DFT results

1. NbTiMo$_2$ (Fm$\bar{3}$m, cubic): PET-MAD-S 1.6 (machine-learned potential) isotropic aggregate V$_P$ 4.899 km s⁻¹, v$_t$ (polycrystal) 2.165 km s⁻¹, Debye temperature (elastic) 285.7 K
2. NaCl-type yttrium antimonide: DFT (PBEsol) isotropic aggregate V$_P$ 4.325 km s⁻¹, v$_t$ (polycrystal) 2.450 km s⁻¹, Debye temperature (elastic) 265.2 K
3. rocksalt sodium bromide (Fm$\bar{3}$m, cubic): DFT (PBEsol) isotropic aggregate V$_P$ 3.458 km s⁻¹, v$_t$ (polycrystal) 1.958 km s⁻¹, Debye temperature (elastic) 218.9 K [measured: longitudinal speed of sound = 3.355 km/s (rock salt, 295 K, Hill average of single-crystal elastic constants, ultrasonic pulse), transverse speed of sound = 1.928 km/s (rock salt, 298 K, Hill average of single-crystal elastic constants, ultrasonic pulse), Debye temperature = 225 K (rocksalt, calorimetric, low-temperature limit)]
4. C (Fd-3m): rev-vdW-DF2 isotropic aggregate V$_P$ 17.91 km s⁻¹, v$_t$ (polycrystal) 12.15 km s⁻¹, Debye temperature (elastic) 2209 K [measured: longitudinal speed of sound = 17.5 km/s (diamond), transverse speed of sound = 12.304 km/s (cubic, 0 K), Debye temperature = 1860 K (diamond, approximate value)]
5. inverse perovskite Ba$_3$PbO: PET-OMAD-S (machine-learned potential) isotropic aggregate V$_P$ 3.261 km s⁻¹, v$_t$ (polycrystal) 1.907 km s⁻¹, Debye temperature (elastic) 198.2 K
6. rocksalt lead telluride: DFT-LDA isotropic aggregate V$_P$ 3.228 km s⁻¹, v$_t$ (polycrystal) 1.863 km s⁻¹, Debye temperature (elastic) 192.2 K [measured: longitudinal speed of sound = 2910 m/s, or 2.91 km/s (300 K, ultrasonic pulse-echo), transverse speed of sound = 1610 m/s (300 K, ultrasonic pulse-echo), Debye temperature = 125 K (cubic, single crystal)]
7. B2 IrAl: DFT-LDA isotropic aggregate V$_P$ 5.363 km s⁻¹, v$_t$ (polycrystal) 2.722 km s⁻¹, Debye temperature (elastic) 384.4 K
8. L21 TiCu$_2$In: PET-OMAD-S (machine-learned potential) isotropic aggregate V$_P$ 4.721 km s⁻¹, v$_t$ (polycrystal) 2.305 km s⁻¹, Debye temperature (elastic) 315.2 K
9. rocksalt silver chloride, started as rocksalt: DFT (PBEsol) isotropic aggregate V$_P$ 3.381 km s⁻¹, v$_t$ (polycrystal) 1.153 km s⁻¹, Debye temperature (elastic) 143.2 K [measured: longitudinal speed of sound = 3.132 km/s (rock salt, 293 K, Hill average of single-crystal constants, ultrasonic pulse), transverse speed of sound = 1.194 km/s (rock salt, 293 K, Hill average of single-crystal constants, ultrasonic pulse), Debye temperature = 180 K (calorimetric, Debye fit near T = 0.3 theta)]
10. HfNiGe (F$\bar{4}$3m, cubic): PET-OMat-S (machine-learned potential) isotropic aggregate V$_P$ 4.970 km s⁻¹, v$_t$ (polycrystal) 2.864 km s⁻¹, Debye temperature (elastic) 370.8 K
11. B2 cobalt aluminide (Pm$\bar{3}$m, cubic): DFT (PBEsol) isotropic aggregate V$_P$ 7.520 km s⁻¹, v$_t$ (polycrystal) 4.409 km s⁻¹, Debye temperature (elastic) 649.6 K [measured: Debye temperature = 630 K (calorimetric, adiabatic low-temperature calorimetry)]
12. A15 V$_3$Sb: PET-OMAD-S (machine-learned potential) isotropic aggregate V$_P$ 6.064 km s⁻¹, v$_t$ (polycrystal) 3.275 km s⁻¹, Debye temperature (elastic) 446.9 K